Calculated properties

Task: estimate the EAM (force field) result for Fe2CoPd (space group P4/mmm, tetragonal).
Answer: volume 12.4 Å³/atom

Task: estimate the HSEsol result for the (10-10) surface of w-indium nitride (t_film = 12.3 Å).
Answer: calculated smallest direct gap 0.871 eV
In the lab, bulk InN (wurtzite, P63mc) shows a band gap of 0.7 eV (298 K, approximate).

Q: What does MACE-MPA-0 (machine-learned potential) give for In2GaAlSb3As (space group Amm2, orthorhombic)?
A: The shear modulus (Hill average) is 21.25 GPa, the Young's modulus (Hill average) is 55.37 GPa, the highest zone-centre vibration of the computed cell is 294.1 cm⁻¹ and the energy of mixing from In2GaAlSb4 and In2GaAlAs4 in the Pmm2 structure is 11.77 meV/atom.

Q: What does LDA give for a nanosheet of GeSb2Se2Te2 (space group R3m, rhombohedral) (2L) (remark: doubtful)?
A: The work function is 5.72 eV.

Q: What does GGA-PBE give for the (001) surface of scheelite-type yttrium orthovanadate (t_film = 11.1 Å)?
A: The ionization energy is 7.21 eV.

Task: estimate the HSE result for the point defect N_P^{0} (next to 1 Al and 3 In) in In2AlNP2 (space group P3m1, trigonal) (24-atom simulation cell).
Answer: calculated gap between filled and empty levels 0.144 eV

Q: What does LDA give for CuGaAl4O8 (space group F-43m, cubic)?
A: The lattice constant a is 8.011 Å.

Q: What does EAM (force field) give for Ta2WMo2 (space group Fmmm, orthorhombic) (remark: without LO-TO splitting)?
A: The top optical phonon is 245 cm-1.

Task: estimate the GGA-PBEsol result for a sheet of SnGeSeTe (space group Pmc21) (2 layers) (remark: doubtful).
Answer: ionization energy 4.33 eV

Q: What does PBE+D3(BJ) give for SnMoS4 (space group Cm, monoclinic)?
A: The density of states within about 0.2 eV of the Fermi level is 0.336 states/eV per atom.

Task: estimate the PW91 result for a neutral P vacancy in CuPt-ordered Ga2PAs (space group R3m) (28-atom cell, from the pure elements) (remark: doubtful: it includes the strain energy of another functional's geometry).
Answer: defect formation energy 3.15 eV

Q: What does PBE+D3(BJ) give for double perovskite cesium silver indium bromide (remark: doubtful: the gap is so narrow that the bands may be crossed or inverted)?
A: The calculated band gap is 0.14 eV.
In the lab, Cs2AgInBr6 (Fm-3m) shows an optical gap of 2.36 eV (powder, diffuse reflectance).

Task: estimate the r²SCAN result for the (001) surface of tantalum hemicarbide (space group Fd-3m, cubic) (t_film = 4.4 Å).
Answer: surface energy 2.44 J/m2

Task: estimate the GGA-PBE result for GaBAl4N6 (space group Cm) (remark: doubtful: the cell and its end members may not have kept one structure).
Answer: energy of mixing from GaAl2N3 and BAl2N3 in the Cm structure 58.10 meV/atom

Q: What does GGA-PBE give for a neutral Si vacancy (site 2 of 2) in R8 Si (space group R-3) (32-atom cell, from the pure elements)?
A: The defect formation energy is 2.63 eV.

Task: estimate the GGA-PBEsol result for the (0001) surface of β-Si3N4 (space group P63/m) (7.3 Å film).
Answer: ionization energy 5.81 eV

Q: What does LDA give for Fe substituting for Mo in 2H-MoS2 (space group P63/mmc) (1 in 8) (remark: doubtful: it includes the strain energy of another functional's geometry)?
A: The substitution energy is 2.90 eV.

Task: estimate the rev-vdW-DF2 result for the point defect C_i^{0} in NbMoC2 (space group P-3m1, trigonal) (36-atom simulation cell).
Answer: density of states within about 0.4 eV of the Fermi level 0.523 states/eV per atom

Task: estimate the PET-OMAD-S (machine-learned potential) result for Hf3CN2 (space group P6_322, hexagonal).
Answer: bulk modulus 228 GPa

Task: estimate the revPBE result for fluorite-type AuGa2.
Answer: calculated band gap 0.00 eV
In experiments on it, the band gap is 0 eV (CaF2 type, a metal, no gap).

Q: What does r²SCAN+rVV10 give for a nanosheet of CdI2-type hafnium disulfide (4L)?
A: The ionization energy is 6.61 eV.

Task: estimate the AM05 result for L10 iron palladium.
Answer: net moment 1.66 μB/atom
In experiments on Fe0.5Pd0.5 (alloy, Fm-3m), the saturation moment per atom is 1.604 μB.

Q: What does PET-OMAD-S (machine-learned potential) give for the point defect Vac_S^{0} (site 4 of 4) in Ta3NbS8 (space group Cm, monoclinic) (24-atom host supercell, chemical potentials taken from the elemental phases) (remark: doubtful: it includes the strain energy of another functional's geometry)?
A: The defect formation energy is 2.82 eV.

Task: estimate the rSCAN result for the (0001) surface of hcp scandium (t_film = 10.2 Å).
Answer: density of states within about 0.2 eV of the Fermi level 2.389 states/eV per atom

Q: What does r²SCAN give for the (11-20) surface of HgCdSTe (space group R3m, rhombohedral) (t_film = 8.9 Å)?
A: The electron affinity is 4.16 eV.

Q: What does optB86b-vdW give for the (11-20) surface of ScAlAs2 (space group R-3m, rhombohedral) (t_film = 5.7 Å) (remark: doubtful: it includes the strain energy of another functional's geometry)?
A: The surface energy is 1.30 J/m2.

Q: What does LDA give for Ta (space group Im-3m)?
A: The bulk modulus is 231 GPa.
In the lab, it shows a bulk modulus of 196.3 GPa (bcc, polycrystal, 298 K).

Q: What does PET-OMat-S (machine-learned potential) give for the (010) surface of calcium diantimonide (space group P2_1/m, monoclinic) (t_film = 6.4 Å)?
A: The surface energy is 0.61 J/m2.

Task: estimate the r²SCAN result for the (11-20) surface of Ag2GaSn (space group P-6m2, hexagonal) (t_film = 6.5 Å).
Answer: work function 4.34 eV

Q: What does SevenNet-l3i5+D3(BJ) (machine-learned potential) give for MoSSe (space group P6_3mc, hexagonal)?
A: The energy of formation is -0.84 eV/atom.

Q: What does PET-OMAD-S (machine-learned potential) give for the (100) surface of tetragonal WSi2 (space group I4/mmm) (8.1 Å film)?
A: The surface energy is 2.81 J/m2.

Task: estimate the r²SCAN result for the (101) surface of cupric oxide (space group P4_2/mmc, tetragonal) (t_film = 5.0 Å).
Answer: density of states within about 0.2 eV of the Fermi level 0.584 states/eV per atom